{"compound": "InPtSi", "space_group": "P4/nmm, no. 129", "method": "DFT (PBEsol)", "D(E) averaged from about 0.2 eV below to about 0.2 eV above EF [states/eV per atom]": 0.325}
{"compound": "GaInNb6", "space_group": "Pm-3, no. 200", "system": "+1.2% [111] uniaxial strain", "method": "optB88-vdW", "remark": "doubtful: the cells may differ in a second way, such as a distortion that only some of them made, so their differences needn't come from the stated change", "D(E) averaged from about 0.2 eV below to about 0.2 eV above EF [states/eV per atom]": 1.357}
{"compound": "Fe3LaO4", "space_group": "Pm-3n, no. 223", "system": "keeping the LaAg3O4 lattice", "method": "TM", "D(E) averaged from about 0.4 eV below to about 0.4 eV above EF [states/eV per atom]": 0.725, "spin polarization around the Fermi energy [%]": -90.53, "maximum local spin moment [Bohr magnetons]": 3.417}
{"compound": "Sn2Se3", "space_group": "R-3m", "method": "DFT (r2SCAN)", "remark": "doubtful: it includes the strain energy of another functional's geometry", "formation energy per atom [eV/atom]": -0.4}
{"compound": "H8TiN2F6", "space_group": "P-3m1", "method": "HSE06+D3", "remark": "doubtful", "conduction-band effective mass [m₀]": 9.13}
{"compound": "CSe2", "space_group": "P63/mmc, no. 194", "method": "vdW-DF-C09", "D(E) averaged from about 0.2 eV below to about 0.2 eV above EF [states/eV per atom]": 0.621}
{"compound": "Gd2S3-type Y2O3", "system": "(001) in-plane biaxial strain of +0.8%", "method": "DFT (r2SCAN)", "remark": "doubtful", "direction-averaged hole mass mh (harmonic mean) [m₀]": 1.344}
{"compound": "Cu4WTi5", "space_group": "P4/mmm, no. 123", "system": "keeping the Ti5WRu4 lattice", "method": "DFT (r2SCAN)", "D(E) averaged from about 0.2 eV below to about 0.2 eV above EF [states/eV per atom]": 0.749, "spin polarization around the Fermi energy [%]": 2.61, "maximum local spin moment [Bohr magnetons]": 0.726}
{"compound": "C14H14N4O6", "space_group": "P-1, no. 2", "system": "+1.5% [100] uniaxial strain", "method": "r²SCAN+rVV10", "cell volume per atom [Å3/atom]": 9, "experimental value": "unstrained C14H14N4O6 (P-1): volume 9.09 Å³/atom (100 K, diffraction)"}
{"compound": "Sn2V2S5Se3", "space_group": "Pm, no. 6", "method": "rev-vdW-DF2", "net magnetic moment μ [μ_B/atom]": 0.1}
{"compound": "Rh2Sr2GeSi", "space_group": "P4mm, no. 99", "system": "-3% biaxial strain in (001), no Poisson relaxation", "method": "DFT (PBEsol)", "remark": "doubtful", "ΔE vs. the undeformed cell [meV atom⁻¹]": 24.39}
{"compound": "C10H4F2O2Te", "space_group": "Pnma, no. 62", "method": "HSE06+D3", "K0 [GPa]": 9}
{"compound": "Co2HfP2", "space_group": "I4/mmm, no. 139", "method": "MACE-MPA-0 (machine-learned potential)", "lowest ω_opt(Γ) (< 0 if imaginary) [cm⁻¹]": 66.56}
{"compound": "Al2Cr3B2", "space_group": "Cmmm, no. 65", "system": "(001) in-plane biaxial strain of +1%", "method": "PET-OMat-S (machine-learned potential)", "remark": "not the ground state", "ΔE vs. the undeformed cell [meV atom⁻¹]": 2.489, "mean in-plane stress σ∥ (positive = tensile) [GPa]": 3.573}
{"compound": "BaGe7P12", "space_group": "R-3, no. 148", "system": "(0001) in-plane biaxial strain of +2%", "method": "hybrid DFT (HSE06)", "theoretical VBM–CBM gap [eV]": 1.6, "experimental value": "unstrained BaGe7P12 (R-3): band gap 1.6 eV (powder, diffuse reflectance)"}
{"compound": "ZrFeNi6", "space_group": "P4/mmm", "method": "EAM (force field)", "K0 [GPa]": 162}
{"compound": "Ga2ZnAg2S5", "space_group": "Cm, no. 8", "system": "keeping the Ag2ZnIn2S5 lattice", "method": "DFT (PBEsol)", "remark": "doubtful: the gap is so narrow that the bands may be crossed or inverted", "theoretical VBM–CBM gap [eV]": 0.1}
{"compound": "MgSn2O3", "space_group": "Pmn21, no. 31", "system": "(001) in-plane biaxial strain of +1%", "method": "DFT (r2SCAN)", "strong-absorption onset (α = 10 μm⁻¹) [eV]": 2.161, "reflectance R at λ = 589 nm [%]": 24.54, "index of refraction at 589 nm": 2.897, "Im(ñ) at 589 nm": 0.411, "index of refraction at 193 nm": 1.724, "Im(ñ) at 193 nm": 1.046}
{"compound": "Cd2ZnCo2La4", "space_group": "Pm, no. 6", "system": "(001) in-plane biaxial strain of +3%", "method": "MACE-MPA-0 (machine-learned potential)", "ΔE vs. the undeformed cell [meV atom⁻¹]": 9.862, "mean in-plane stress σ∥ (positive = tensile) [GPa]": 1.988}
{"compound": "TaCaO2", "space_group": "C2/m, no. 12", "method": "DFT (r2SCAN)", "D(E) averaged from about 0.4 eV below to about 0.4 eV above EF [states/eV per atom]": 0.233}
{"compound": "InHfTi2N4", "space_group": "P2/m", "system": "+2.25% shear strain between [001] and [010]", "method": "DFT (r2SCAN)", "mean NN distance [Å]": 2.184, "distance from nitrogen to the closest atom in its first coordination shell [Å]": 2.157, "first-shell N bond distance (max.) [Å]": 2.272}
{"compound": "GaNiKF6", "space_group": "P312, no. 149", "method": "DFT (r2SCAN)", "formation energy per atom [eV/atom]": -2.8}
{"compound": "Hg5SnSe5Te", "space_group": "P2/m, no. 10", "system": "at 3 gigapascals", "method": "DFT (r2SCAN)", "cell volume per atom [Å3/atom]": 24}
{"compound": "VMgF5", "space_group": "C2/c, no. 15", "system": "keeping the MgInF5 lattice", "method": "DFT (r2SCAN)", "maximum local spin moment [Bohr magnetons]": 1.869}